Simulation summary

cubic SnP, neutral vacant phosphorus site (Va_P), supercell of 32 atoms / revPBE (remark: doubtful) / average DOS within approximately ±0.4 eV of the Fermi level 0.380 states/eV per atom
orthorhombic Hg₅Se₂Te₃ (Imm2, #44) / DFT-PBE / unit-cell edge length a 4.607 angstrom / cell parameter along the b axis 23.01 angstrom / lattice parameter c 6.480 angstrom / crystal density 7.463 g/cc / ⟨dNN⟩ 2.764 angstrom / closest atom–atom distance 2.703 angstrom
(0001)-oriented α-Ga₂O₃ surface (R3̄c, #167), 4.5 Å thick / revPBE (remark: doubtful: it includes the strain energy of another functional's geometry) / surface energy 0.96 J/m^2
rhombohedral Ge₃Si₁₁ (R3m, #160) / DFT-HSE06 / calculated largest gap near EF 0.953 eV / calculated electronic gap between occupied and empty levels 0.953 eV
orthorhombic Al₃BSb₂As₂ (Pmm2, #25), germanium at the boron position (Ge_B), on 1 of 4 sublattice sites / PET-OMat-S+D3(BJ) (machine-learned potential) / substitutional energy -1.25 eV
CsCl-type CsI (Pm-3m), (110) surface, 9.6 Å film / DFT-HSE06 / calculated E_gap 4.31 eV [measured: bulk CsI (Pm-3m): optical gap = 5.88 eV (9 K, three-photon spectroscopy)]
phenacite-type Ge₃N₄, neutral nitrogen self-interstitial (Nᵢ), supercell of 28 atoms / HSE06@PBE (remark: doubtful) / calculated largest gap near EF 2.112 eV
zinc-blende InSb (F-43m), neutral Sb vacancy, 32-atom cell, Sb-rich / DFT (LDA) / E_form 2.57 eV
monoclinic niobium tin sulfide NbSnS₄ (P2/m, #10), 2D sheet, layer count 2 / DFT-PBEsol / electron work function 5.82 eV
tetragonal Al₃Zr, hafnium at the zirconium position (Hf_Zr), x_Hf = 25% / LAK / average DOS within approximately ±0.4 eV of the Fermi level 0.261 states/eV per atom
orthorhombic Al₂Ga₂CdMgO₈ (Imm2, #44) / DFT-r2SCAN / unit-cell edge length a 5.856 angstrom / cell parameter along the b axis 5.978 angstrom / lattice parameter c 8.393 angstrom
(110)-oriented tetragonal LaC₂ surface (I4/mmm, #139), 16.8 Å thick / DFT-PBE / ⟨dNN⟩ 1.744 angstrom / height difference between the highest and lowest nuclei in the film 14.02 angstrom / closest atom–atom distance 1.288 angstrom
scrutinyite-type SnO₂ / DFT-r2SCAN / E_f -1.89 eV/atom [measured: SnO2 (rutile, P42/mnm): formation enthalpy = -138.8 kcal/mol]
(110)-oriented cubic rubidium bromide RbBr surface (Pm3̄m, #221), 22.4 Å thick / PET-MAD-S 1.6 (machine-learned potential) / surface energy 0.19 J/m^2
(101̄0)-oriented rhombohedral intermetallic HfZr surface (R3̄m, #166), 5.4 Å thick / DFT-PBEsol / average DOS within approximately ±0.2 eV of the Fermi level 1.313 states/eV per atom
rhombohedral Si₂CGe (R3m, #160), phosphorus at the carbon position (P_C), on 1 of 7 sublattice sites / TPSS / average DOS within approximately ±0.4 eV of the Fermi level 0.217 states/eV per atom
wurtzite ZnSe (P63mc), (10-10) surface, 14.0 Å film / DFT-PBE / VBM depth below vacuum 5.69 eV [measured: ZnSe (phase not stated): ionisation energy = 6.82 eV (photothreshold)]
(101̄0)-oriented rhombohedral zirconium titanium nitride ZrTiN₂ surface (R3̄m, #166), 3.6 Å thick / PET-MAD-S 1.6 (machine-learned potential) / surface energy 2.86 J/m^2
monoclinic GaLiCs₂H₄F₂ (C2/m, #12) / DFT-PBE (remark: doubtful: it includes the strain energy of another functional's geometry) / alloy formation enthalpy from the P3̄m1 parent compounds Cs₂LiGaF₆ and Cs₂LiGaH₆ -12.82 meV atom⁻¹
TiIrO4 (P-421m) / DFT-PBEsol / unit-cell edge length a 4.614 angstrom / lattice parameter c 5.943 angstrom
(112̄0)-oriented PbSb2O6-type SrSb₂O₆ surface (P3̄1m, #162), 10.7 Å thick / PET-OMat-S (machine-learned potential) / surface energy 1.14 J/m^2
(010)-oriented monoclinic Cu₂GeSe₃ surface (Cc, #9), 11.7 Å thick / DFT-PBEsol / surface energy 0.43 J/m^2
Pb2MoWO8 (I-4) / DFT-PBE / E_f -1.87 eV/atom
(010)-oriented orthorhombic hafnium titanium nitride HfTi₃N₂ surface (Amm2, #38), 13.9 Å thick / DFT-r2SCAN / surface energy 2.35 J/m^2
cubic niobium antimonide Nb₃Sb (Pm3̄n, #223) / DFT-r2SCAN / unit-cell edge length a 5.281 angstrom [measured: a = 5.262 Å (A15)]
cubic bismuth oxide Bi₁₃O₂₀ (I23, #197) / MS2 (remark: doubtful: the average over energy may be far from the value at the Fermi level itself, and can even change the other way) / average DOS within approximately ±0.4 eV of the Fermi level 0.085 states/eV per atom
orthorhombic magnesium aluminum indium sulfide MgAlInS₄ (Imma, #74) / DFT-r2SCAN / effective mass of electrons 0.36 m₀
face-centered cubic Ru / LDA (VWN) / average DOS within approximately ±0.4 eV of the Fermi level 1.010 states/eV per atom
molybdenum nickel silicide MoNiSi, film with its surfaces parallel to the (110) planes, about 10 Å thick, orientation given in the ordered crystal's axes, with niobium in place of the outermost molybdenum / DFT-PBE / net magnetization 0.14 μ_B/atom
Co2Cu2Al (Imm2) / rVV10 (remark: doubtful: it includes the strain energy of another functional's geometry) / E_f -0.07 eV/atom
In6TeS5, sheet / DFT-PBE (remark: doubtful: the cell and its end members may not have kept one structure) / mixing energy relative to isostructural InTe and InS sheets 7.326 meV atom⁻¹
SiGe7 (Amm2), neutral Ge vacancy (site 2 of 5), 32-atom cell / DFT-PBE / calculated electronic gap between occupied and empty levels 0.000 eV